BaSrHfTiO6 (Cm), -1% uniaxial deformation along [001]
functional: PET-MAD-S 1.6 (machine-learned potential)
volume: 13.2 Å³/atom

ScTaO4 (Cmc21), +2.4% uniaxial deformation along [100]
functional: GGA-PBE
volume: 13.2 Å³/atom

InAlSn4N2 (P-6m2)
functional: SevenNet-0 (machine-learned potential)
volume: 21.6 Å³/atom

Zn2SSe (P-4m2)
functional: Stillinger-Weber (force field)
volume: 21.5 Å³/atom

Li3VF7 (R3m)
functional: PBE+U
volume: 13.4 Å³/atom

InAl5As6 (P31m)
functional: MACE-MPA-0+D3(BJ) (machine-learned potential)
volume: 23.7 Å³/atom

InGa3Al2N6 (Cm)
functional: r²SCAN
volume: 11.7 Å³/atom

HgCd7S6Te2 (P3m1), +2% (0001) biaxial strain
functional: PBE+D3(BJ)
volume: 27.5 Å³/atom

AlBiO3 (R-3), -1.2% (0001) biaxial strain
functional: MACE-MPA-0+D3(BJ) (machine-learned potential)
volume: 14.0 Å³/atom

CdI2-type MgCl2, +0.5% (0001) biaxial strain
functional: r²SCAN+D3(BJ)
volume: 22.2 Å³/atom
measured: unstrained MgCl2 (P-3m1): volume 22.68 Å³/atom (diffraction)

Er3Co6Si2 (Im-3m)
functional: GGA-PBE
volume: 14.8 Å³/atom

CrN (I4/mmm)
functional: GGA-PBEsol
volume: 8.4 Å³/atom
measured: CrN (Fm-3m): volume 8.92 Å³/atom (diffraction)

NbN (P63mc)
functional: SevenNet-l3i5 (machine-learned potential)
volume: 13.4 Å³/atom
measured: NbN (Fm-3m): volume 10.47 Å³/atom (diffraction)

GeSi3 (C2)
functional: MACE-MPA-0 (machine-learned potential)
volume: 22.2 Å³/atom

eta2-AlCu (C2/m), +2% (001) biaxial strain
functional: EAM (force field)
volume: 13.6 Å³/atom
measured: unstrained AlCu (C2/m): volume 14.03 Å³/atom (diffraction)

PbFCl-type CaFCl, under 5 GPa
functional: r²SCAN+rVV10
volume: 15.8 Å³/atom
measured: CaFCl (P4/nmm) at ambient pressure: volume 17.23 Å³/atom (diffraction)